Calculated properties

crystal, space group, system, theory, remark, result, experiment
NbHfSrLiO6, F-43m, -, SOGGA11, -, Poisson's ratio (Hill average) 0.266; longitudinal speed of sound in a polycrystal 7.127 km/s; transverse speed of sound in a polycrystal 4.022 km/s; elastic Debye temperature 563.4 K, -
Cd6S2Se3Te, Cm, -0.8% biaxial strain in the (001) plane, MACE-MPA-0 (machine-learned potential), -, "energy relative to the unstrained cell 0.611 meV/atom; mean in-plane stress, positive in tension -0.411 GPa", -
Ge2Bi2Te5, Cm, -0.8% biaxial strain in the (100) plane, DFT (PBEsol), -, "energy relative to the unstrained cell 1.393 meV/atom; mean in-plane stress, positive in tension -0.842 GPa", -
Ag3Rb2CsAs2, R-3m, -3% biaxial strain in the (0001) plane, r2SCAN meta-GGA, -, mean electron effective mass 0.27 m_e, -
Sn2NiCu4Ag, Pmm2, -, r2SCAN meta-GGA, -, formation energy 0.04 eV/atom, -
AuInGeSe2S2, C2, +0.8% uniaxial strain along [100], DFT (PBEsol), -, "energy relative to the unstrained cell 0.369 meV/atom; uniaxial stress, positive in tension 0.676 GPa", -
Lu2O3, Cmcm, -3% biaxial strain in the (010) plane, HSE06 hybrid DFT, doubtful, onset of strong absorption (10 per μm) 5.292 eV, -
AlKSe2, I4/mcm, +1.2% biaxial strain in the (001) plane, B3LYP, -, onset of strong absorption (10 per μm) 5.091 eV; reflectance at 589 nm 13.53 %; refractive index at 589 nm 2.163; extinction coefficient at 589 nm 0.000; refractive index at 193 nm 3.157; extinction coefficient at 193 nm 1.637, -
Cd6S4SeTe, P3m1, -, Stillinger-Weber (force field), -, elastic constant C44 31.72 GPa; Poisson's ratio (Hill average) 0.250; longitudinal speed of sound in a polycrystal 4.415 km/s; transverse speed of sound in a polycrystal 2.547 km/s; elastic Debye temperature 281.9 K, -
ZnCd2Mg3Te6, P-4m2, -, DFT-LDA, doubtful: it includes the strain energy of another functional's geometry, formation energy -0.57 eV/atom, -
Pb4CdZnSr4O2S12, P-4, -, r2SCAN meta-GGA, -, formation energy -1.17 eV/atom, -
W2Ta, Fd-3m, -, r2SCAN meta-GGA, -, formation energy 0.07 eV/atom, -
TeSe2, Pa-3, -, rev-vdW-DF2, -, formation energy 0.16 eV/atom, -
C54 Al2Ru, -, +3.6% uniaxial strain along [010], DFT (PBEsol), doubtful: the gap is so narrow that the bands may be crossed or inverted, computed band gap 0.07 eV, "unstrained Al2Ru (Fddd): band gap 0.3 eV (polycrystal, 95% dense, Arrhenius fit of resistivity above 500 K)"
Au3Zr2Y, P4/mmm, -, r2SCAN meta-GGA, -, density 11.39 g/cm³; mean distance to the nearest neighbour 2.968 Å; lattice constant a 3.529 Å; lattice constant c 10.09 Å; mean distance from the Zr site to its 14 nearest neighbours 3.166 Å, -
Ni2YbGe2, I4/mmm, -1.5% uniaxial strain along [001], SevenNet-0 (machine-learned potential), -, "energy relative to the unstrained cell 0.664 meV/atom; uniaxial stress, positive in tension -0.885 GPa", -
CaSr2NSb, Imma, -, r2SCAN meta-GGA, -, formation energy -1.18 eV/atom, -
wurtzite InP, P6_3mc, +1.5% shear strain between [0001] and [1-100], RS-DDH, -, computed band gap 1.20 eV, "InP (P63mc): band gap 1.42 eV (nanostructure, 300 K, photoluminescence)"
Pb2NiPtO6, R3, -, r2SCAN meta-GGA, -, lattice constant a 5.578 Å; lattice constant c 13.91 Å; density 10.16 g/cm³; mean distance to the nearest neighbour 2.083 Å, -
Cd2MgTe3, C2, +4.5% shear strain between [100] and [010], r2SCAN meta-GGA, -, computed smallest direct gap 1.283 eV, -
C2N2, Pbca, +1% biaxial strain in the (001) plane, HSEsol, -, computed smallest direct gap 6.221 eV, -
Ti2Si2MoC5, P3m1, P3m1 order with 12% unlike pairs, PET-MAD-S 1.6 (machine-learned potential), -, bulk modulus 185 GPa, -
hexagonal SrNiO3, P63/mmc, at 3 GPa, HSE06 hybrid DFT, -, computed smallest direct gap 3.204 eV; median energy of the optical transitions 5.490 eV, -
MnPdO2, R-3m, -, PET-OMat-S (machine-learned potential), -, volume 12.3 Å³/atom, -
AlTlAgCuS4, I-4, -, r2SCAN meta-GGA, -, mean electron effective mass 0.12 m_e, -
Al6CuRu2, C2/m, +2.4% uniaxial strain along [100], SevenNet-l3i5 (machine-learned potential), doubtful: it relaxed to a cell whose proportions differ from the given one's by over 8%, volume 14.1 Å³/atom, -
CrAgP2S6, P2/c, +2.4% uniaxial strain along [001], HSE06 hybrid DFT, not the ground state, net magnetic moment 0.30 μB/atom, -
MnPd, P4/mmm, +2% biaxial strain in the (001) plane, HSE06 hybrid DFT, not the ground state, net magnetic moment 2.36 μB/atom, -
SnHf3, Pm-3n, -, OFR2, -, density of states within about 0.2 eV of the Fermi level 1.198 states/eV per atom, -
Hg2Zn3S4Te, Imm2, -1.6% biaxial strain in the (001) plane, r2SCAN meta-GGA, -, "energy relative to the unstrained cell 2.629 meV/atom; mean in-plane stress, positive in tension -1.087 GPa", -
CuF3, C2/m, +4.5% shear strain between [010] and [001], rev-vdW-DF2, -, net magnetic moment 0.50 μB/atom, -
A15 IrNb3, -, -, MACE-MPA-0 (machine-learned potential), -, longitudinal speed of sound in a polycrystal 5.329 km/s; transverse speed of sound in a polycrystal 2.794 km/s; elastic Debye temperature 359.3 K, "Debye temperature 409 K (polycrystal, calorimetric, low-temperature specific heat)"